Computed values

monoclinic Hg in C2/m; DFT (PBE); unit cell dimension a 6.187 Å; angle β between the conventional lattice vectors a and c 104.2 °
orthorhombic W5Mo2 in Fmmm; DFT (PBE); unit cell dimension a 3.178 Å; unit-cell parameter b 4.493 Å; lattice parameter c 31.50 Å; density 16.40 g/cc; average nearest-neighbor distance 2.751 Å; minimum distance from Mo to its nearest neighbors 2.749 Å
1T-CrS2; rev-vdW-DF2; unit cell dimension a 3.307 Å; lattice parameter c 5.306 Å; density 3.836 g/cc; average nearest-neighbor distance 2.339 Å; closest interatomic contact involving chromium 2.339 Å
hexagonal Ni3Fe2GeO8 in P63mc; PBE+U; unit cell dimension a 5.878 Å; lattice parameter c 9.835 Å
LaLuO3 in P3m1, +1% biaxial strain in the (0001) plane; DFT (PBEsol); unit cell dimension a 3.785 Å; lattice parameter c 5.804 Å; density 8.344 g/cc; average nearest-neighbor distance 2.273 Å; minimum distance from La to its nearest neighbors 2.338 Å; distance from lanthanum to the furthest atom in its first coordination sphere 2.603 Å
Ag in C2/m, +2.4% biaxial strain in the (001) plane; DFT (PBE); unit cell dimension a 4.211 Å; unit-cell parameter b 4.269 Å; lattice parameter c 2.893 Å; density 9.976 g/cc; average nearest-neighbor distance 2.893 Å; minimum distance from Ag to its nearest neighbors 2.893 Å; vs measured: unstrained Ag (cubic close-packed, Fm-3m): density = 10.5 g/cm³
monoclinic Hf6CoNi3Si6 in Cm, -0.75% equibiaxial strain in (001); DFT (PBEsol); unit cell dimension a 9.708 Å; unit-cell parameter b 3.773 Å; lattice parameter c 12.83 Å; density 10.42 g/cc; average nearest-neighbor distance 2.421 Å; minimum distance from Si to its nearest neighbors 2.232 Å
trigonal Si6C5Ge in P3m1, under 3 GPa pressure; rev-vdW-DF2; unit cell dimension a 3.043 Å; lattice parameter c 17.91 Å; density 3.481 g/cc; average nearest-neighbor distance 1.924 Å; minimum distance from C to its nearest neighbors 1.868 Å; distance from carbon to the furthest atom in its first coordination sphere 1.901 Å
orthorhombic TaTiWMo in Pmmn; DFT (r2SCAN); unit cell dimension a 3.214 Å; unit-cell parameter b 4.578 Å; lattice parameter c 8.910 Å; density 12.88 g/cc; average nearest-neighbor distance 2.711 Å; minimum distance from Ta to its nearest neighbors 2.740 Å
SmBCO (Ba2SmCu3O7), -1% equibiaxial strain in (001); DFT (PBEsol); unit cell dimension a 3.765 Å; unit-cell parameter b 3.836 Å; lattice parameter c 11.63 Å; density 7.193 g/cc; average nearest-neighbor distance 2.059 Å; minimum distance from Sm to its nearest neighbors 2.387 Å; vs measured: Ba2SmCu3O7 (Pmmm): a = 3.85, b = 3.906, c = 11.734 Å (diffraction, on the paper's own axes)
cubic Mg2AgCd in Fm-3m, -1% uniaxial strain parallel to [111]; DFT (PBEsol); unit cell dimension a 6.691 Å; density 5.962 g/cc; average nearest-neighbor distance 2.873 Å; minimum distance from Cd to its nearest neighbors 2.878 Å; distance from cadmium to the furthest atom in its first coordination sphere 2.904 Å; ⟨ε⊥⟩ 0.188 %
Si4CSn3 in Pm; DFT (r2SCAN); unit cell dimension a 5.648 Å; unit-cell parameter b 3.870 Å; lattice parameter c 8.039 Å; density 4.541 g/cc; average nearest-neighbor distance 2.240 Å; angle β between the conventional lattice vectors a and c 90.62 °
marcasite FeS2, +2% equibiaxial strain in (001); DFT (PBE); unit cell dimension a 4.525 Å; unit-cell parameter b 5.519 Å; lattice parameter c 3.358 Å; density 4.751 g/cc; average nearest-neighbor distance 2.254 Å; minimum distance from S to its nearest neighbors 2.254 Å; vs measured: FeS2 (Pnnm): a = 4.445, b = 5.425, c = 3.386 Å (diffraction, on the paper's own axes); unstrained FeS2 (marcasite, Pnnm): density = 4.89 g/cm³ (specific gravity)
tetragonal ordered Cs0.5Li0.5AgCl3 in I-4m2, under 1.5 GPa pressure; DFT (PBEsol); unit cell dimension a 7.011 Å; lattice parameter c 9.916 Å; density 3.872 g/cc; average nearest-neighbor distance 2.678 Å; average distance from the Ag site to its first coordination shell 2.471 Å
monoclinic MnCoNi6 in C2/m, +1% equibiaxial strain in (001); DFT (PBE); unit cell dimension a 8.003 Å; unit-cell parameter b 3.586 Å; lattice parameter c 7.032 Å; density 8.577 g/cc; average nearest-neighbor distance 2.476 Å; minimum distance from Co to its nearest neighbors 2.474 Å
monoclinic ordered Ge0.5Si0.5O2 in C2, under 12 GPa pressure; DFT (PBE); unit cell dimension a 4.339 Å; unit-cell parameter b 8.641 Å; lattice parameter c 7.798 Å; density 3.742 g/cc; average nearest-neighbor distance 1.642 Å
cubic GeTiO4 in F-43m; DFT (PBEsol); unit cell dimension a 8.160 Å; density 2.256 g/cc
trigonal Te, under 1 GPa pressure; PBE+D3(BJ); unit cell dimension a 4.253 Å; lattice parameter c 5.974 Å; density 6.794 g/cc; average nearest-neighbor distance 2.920 Å; minimum distance from Te to its nearest neighbors 2.920 Å; distance from tellurium to the furthest atom in its first coordination sphere 2.920 Å; vs measured: Te (A8, P3121) at ambient pressure: density = 6.23 g/cm³ (X-ray); Te (hexagonal (trigonal symmetry), P3121) at ambient pressure: a = 4.45, c = 5.91 Å
W4N3 in I4/mmm; DFT (r2SCAN); unit cell dimension a 4.243 Å; lattice parameter c 8.680 Å; density 16.53 g/cc; average nearest-neighbor distance 2.130 Å; minimum distance from N to its nearest neighbors 2.121 Å; distance from nitrogen to the furthest atom in its first coordination sphere 2.170 Å
orthorhombic Pb2Hf2N3F3 in Pmmm, under 12 GPa pressure; DFT (PBE); unit cell dimension a 3.968 Å; unit-cell parameter b 4.149 Å; lattice parameter c 8.498 Å; density 10.33 g/cc; average nearest-neighbor distance 2.213 Å; minimum distance from Hf to its nearest neighbors 2.002 Å
rhombohedral TiV2RuO6 in R3, +0.5% equibiaxial strain in (0001); DFT (PBEsol); unit cell dimension a 4.906 Å; lattice parameter c 14.33 Å; density 5.785 g/cc; average nearest-neighbor distance 1.956 Å; minimum distance from Ti to its nearest neighbors 1.928 Å; distance from titanium to the furthest atom in its first coordination sphere 2.063 Å
GaAl4As4Sb in R3m, -0.8% biaxial strain in the (0001) plane; DFT (PBE); unit cell dimension a 4.096 Å; lattice parameter c 50.79 Å; density 4.048 g/cc; average nearest-neighbor distance 2.498 Å; minimum distance from Sb to its nearest neighbors 2.595 Å; distance from antimony to the furthest atom in its first coordination sphere 2.679 Å
Ti3AlC2 MAX phase; DFT (PBEsol); unit cell dimension a 3.051 Å; lattice parameter c 18.51 Å; density 4.331 g/cc; average nearest-neighbor distance 2.216 Å; minimum distance from C to its nearest neighbors 2.060 Å; distance from carbon to the furthest atom in its first coordination sphere 2.178 Å; vs measured: a = 3.07, c = 18.58 Å (polycrystal), density = 4.25 g/cm³ (hexagonal MAX phase, theoretical density)
orthorhombic BaPbTiSnO6 in Imm2; DFT (PBE); unit cell dimension a 5.516 Å; unit-cell parameter b 5.572 Å; lattice parameter c 9.849 Å; density 6.661 g/cc; average nearest-neighbor distance 2.064 Å